Calculations on the calcium cadmium zinc sulfide CaCdZn2S4 in Amm2, no. 38 (-0.75% uniaxial strain along [100]) with r2SCAN meta-GGA yield a V/N of 23.4 Å³/atom.
With r2SCAN meta-GGA, we obtain for the barium zinc germanide BaZnGe in P63/mmc, no. 194 a V/N of 27.6 Å³/atom. Measurements on BaZnGe (P63/mmc) find a volume of 27.68 Å³/atom (diffraction).
Calculations on Hg3SnSeTe3 in P4/mmm, no. 123 with DFT (PBEsol) yield a V/N of 27.0 Å³/atom.
With r2SCAN meta-GGA, we obtain for the silver rhodium sulfide AgRhS2 in R-3m, no. 166 a V/N of 19.3 Å³/atom.
With r2SCAN meta-GGA, we obtain for the hafnium tantalum carbide Hf3TaC in Pm-3m, no. 221 a V/N of 18.1 Å³/atom.
Calculations on intermetallic PdAlSn in F-43m, no. 216 with DFT-LDA yield a V/N of 18.8 Å³/atom.
With r2SCAN+D3(BJ), we obtain for MgV2O2F8 in C2/m, no. 12 a V/N of 13.9 Å³/atom.
Calculations on IrPtCuAl in F-43m with DFT (PBEsol) yield a V/N of 13.3 Å³/atom.
With r2SCAN meta-GGA, we obtain for ordered ZnS0.4Se0.2Te0.4 in R3m, no. 160 a V/N of 23.7 Å³/atom.
With DFT (PBEsol), we obtain for Sc6BiSb3Te2 in C2 (remark: doubtful: it relaxed to a cell whose proportions differ from the given one's by over 8%) a V/N of 24.7 Å³/atom.
Calculations on CsMgAgS2 in Cmme (-3% biaxial strain in the (010) plane) with r2SCAN+D3(BJ)-ATM+SOC yield a V/N of 26.0 Å³/atom.
With HISS, we obtain for intermetallic Ta2Nb2Au in C2/m, no. 12 a V/N of 17.8 Å³/atom.
With MACE-MPA-0 (machine-learned potential), we obtain for the rubidium copper gold carbide Rb2CuAuC4 in Pmmm, no. 47 (at 0.5 GPa) a V/N of 24.5 Å³/atom.
With PBEsol+U, we obtain for Zn5S4Se in R3m a V/N of 19.4 Å³/atom.
With MACE-MPA-0 (machine-learned potential), we obtain for LaAgZnIn in F-43m a V/N of 23.1 Å³/atom.
With SevenNet-0+D3(BJ) (machine-learned potential), we obtain for BaBi2O4 in R-3m a V/N of 20.7 Å³/atom.
With r2SCAN meta-GGA, we obtain for Li2Na2ZrS3Se in P1, no. 1 a V/N of 26.3 Å³/atom.
With EAM (force field), we obtain for intermetallic TiCuAl in Imma, no. 74 a V/N of 15.2 Å³/atom.
Calculations on the lead mercury sulfide Pb4HgS5 in I4, no. 79 with MACE-MPA-0 (machine-learned potential) yield a V/N of 26.3 Å³/atom.
With r2SCAN meta-GGA, we obtain for Ti3TaNb2W3Al3 in Imm2, no. 44 (+1% biaxial strain in the (001) plane) a V/N of 16.5 Å³/atom.
With PET-MAD-S 1.6+D3(BJ) (machine-learned potential), we obtain for ordered Mg0.4Cd0.4Hg0.2Se0.2Te0.8 in Cm, no. 8 (-3% biaxial strain in the (010) plane) a V/N of 31.7 Å³/atom.
With r2SCAN meta-GGA, we obtain for intermetallic MgScCu in I4mm, no. 107 a V/N of 18.7 Å³/atom.
With N12-SX, we obtain for the strontium magnesium phosphide SrMg2P2 in P-3m1, no. 164 a V/N of 22.7 Å³/atom.
Calculations on Sr2Zn2In2Cd3Ga in C2, no. 5 with PET-OMat-S (machine-learned potential) (remark: doubtful: it relaxed to a cell whose proportions differ from the given one's by over 8%) yield a V/N of 25.4 Å³/atom.
Calculations on Co in R-3m, no. 166 with DFT-LDA yield a V/N of 10.0 Å³/atom. Experimentally, Co (Fm-3m) has a volume of 11.17 Å³/atom (diffraction).
With MS1, we obtain for Hf3ZnN in Pm-3m a V/N of 16.5 Å³/atom.
Calculations on the magnesium zinc oxide Mg5ZnO6 in P4/mmm, no. 123 (at 1.5 GPa) with PET-MAD-S 1.6 (machine-learned potential) yield a V/N of 9.3 Å³/atom.
With Tersoff (force field), we obtain for GeSi2 in P3m1, no. 156 (-2.4% uniaxial strain along [0001]) a V/N of 20.5 Å³/atom.
Calculations on Ti3Mo3Ge2Si in P-62m (-2% uniaxial strain along [0001]) with HSE06 hybrid DFT yield a V/N of 15.1 Å³/atom.
With HSE06 hybrid DFT, we obtain for Ca2SnGeSe4 in P2/m a V/N of 25.9 Å³/atom.
Calculations on intermetallic Pd3Au in I4/mmm, no. 139 with optB88-vdW yield a V/N of 15.9 Å³/atom.
With DFT (PBEsol), we obtain for the zinc cadmium mercury oxide Zn2Cd3HgO6 in P1, no. 1 a V/N of 14.7 Å³/atom.